| Formula | Symmetry | Case | Method | Remark | Calculated min. direct gap [eV] | experimental value |
|---|---|---|---|---|---|---|
| SiO2 | Ima2 | - | WC | - | 6.047 | SiO2 (P42/mnm): optical gap 8.75 eV (single crystal, 290 K, optical absorption threshold) |
| InAlP2 | P-4m2 | +1.6% uniaxial deformation along [001] | GW (G0W0@PBE) | - | 2.439 | In0.5Al0.5P (zincblende random alloy, F-43m): smallest direct gap 2.6 eV (film, low-temperature optical absorption) |
| 2H-tungsten(IV) telluride | - | - | DFT-HSE06 | - | 1.350 | - |
| LuNbN2Br2 | - | 2D sheet | DFT-PBEsol | - | 0.819 | - |
| Na2CaOF2 | P4/mmm | -1% (001) biaxial strain | HSE06@PBE | - | 3.829 | - |
| silver bismuth diselenide (AgBiSe2) | P3m1 | - | HSE06@PBE | - | 1.841 | - |
| CsAuBr2Cl | Cm | -2% biaxial strain in the (100) plane | HSE06@PBE | doubtful: the step to a band edge, which was taken from another method's bands, may not hold here | 0.380 | - |
| B2AsSb | R3m | -2% uniaxial deformation along [0001] | HSEsol | - | 2.141 | - |
| hafnium titanate (HfTiO4) | P-4m2 | - | GW (G0W0@PBE) | - | 3.967 | - |
| GeSi5C2 | Pmm2 | +1% (001) biaxial strain | GFN1-xTB (tight binding) | - | 0.715 | - |
| WMo3SSe7 | P3m1 | - | DFT (LDA) | - | 0.915 | - |
| zinc monoxide (ZnO) | F-43m | - | DFT-PBE | - | 0.617 | band gap 3.27 eV (zinc blende) |
| CrPb2O5 | C2/m | -0.8% uniaxial strain along [100] | DFT (LDA) | - | 1.722 | - |
| CsKTeCl6 | F-43m | +2% uniaxial deformation along [110] | HSE06@PBE | - | 3.654 | - |
| GeC5 | P3m1 | - | GW (G0W0@PBE) | - | 3.637 | - |
| diamond (carbon) | - | under an applied pressure of 12 GPa | HSE06@PBE | - | 7.007 | C (diamond, Fd-3m) at ambient pressure: smallest direct gap 7.3 eV |